Simulation summary

monoclinic GdI4 [C2/m] by DFT-HSE06 → calculated band gap 2.34 eV
tetragonal La2TiPt3Si4 [P-4m2] by DFT-HSE06 → calculated band gap 0.00 eV
CoAm2O4 [P-1] by DFT-HSE06 → calculated band gap 0.00 eV
rhombohedral Li2HfTeO6 [R3] by DFT-HSE06 → calculated band gap 5.11 eV; vs measured: band gap 3.98 eV (powder)
rhombohedral CaAg4Br8 [R-3m] by DFT-HSE06 → calculated band gap 0.00 eV
rhombohedral Ba2LaIr3O12 [R-3m] by DFT-HSE06 → calculated band gap 0.00 eV
triclinic Li2AgPuBr8 [P-1] by r2SCAN+U → calculated band gap 0.21 eV
tetragonal Sc4Ru5Ga [P4/mmm] by DFT-r2SCAN → calculated band gap 0.00 eV
trigonal Ac3Ga2RhO9 [P-3m1] by DFT-HSE06 → calculated band gap 3.20 eV
Ge8Se7S [P-1] by DFT-HSE06 → calculated band gap 1.41 eV
tetragonal TiPd12Sn3 [P4/mmm] by DFT-r2SCAN → calculated band gap 0.00 eV
triclinic C5H13KN2O9P2 [P-1] by DFT-HSE06 → calculated band gap 5.47 eV
monoclinic Ba3AgNb2O9 [C2/m] by DFT-HSE06 → calculated band gap 2.07 eV
tetragonal LiScCr2O8 [I-4m2] by DFT-HSE06 → calculated band gap 3.13 eV
monoclinic Li4NiRuO6 [C2] by DFT-HSE06 → calculated band gap 2.43 eV
V6PtSi [Pm-3] by DFT-r2SCAN → calculated band gap 0.00 eV